Simulation summary

| Crystal | Symmetry | System | Method | Result | measured |
|---|---|---|---|---|---|
| L12 HfRh3 | - | - | B3LYP | volume 16 Å³ per atom | volume 14.96 Å³/atom (diffraction) |
| α-quartz-type GaAsO4 | - | - | vdW-DF2 | calculated least direct gap 2.69 eV | - |
| RuIn3 | No. 136 | - | r2SCAN+D3 | formation energy -0.2 eV per atom | - |
| tetragonal Ni3P | - | on the r2SCAN structure | RPA | bulk modulus 202 GPa | bulk modulus 195 GPa (schreibersite, 298 K, isothermal, 3rd-order Birch-Murnaghan fit, powder and single-crystal data combined, synchrotron XRD compression) |
| CdI2-type CoI2 | - | - | r2SCAN+U+rVV10 | spin moment of Co 2.62 μB | - |
| Ag2MoI4O14 | No. 15 | - | rev-vdW-DF2 | calculated band gap 1.7 eV | - |
| orthorhombic LaGaO3 | - | - | HSE06 hybrid DFT | volume 12 Å³ per atom | volume 11.74 Å³/atom (diffraction) |
| spinel ZnSc2S4 | - | - | vdW-DF-cx | calculated band gap 0.5 eV | band gap 2.1 eV (powder, 300 K, optical) |
| CdCl2-type NiCl2 | - | - | rev-vdW-DF2 | calculated band gap 1.1 eV | band gap 4.7 eV (single crystal, 100 K, photoconductivity) |
| C14 ScMn2 | P63/mmc | - | r2SCAN0 | formation energy 0.0 eV per atom | - |
| CsSCN | No. 62 | - | DFT-LDA | calculated least direct gap 3.97 eV | - |
| BaIrO3 | Pm-3m | - | r2SCAN+D3 | volume 13 Å³ per atom | volume 13.79 Å³/atom (diffraction) |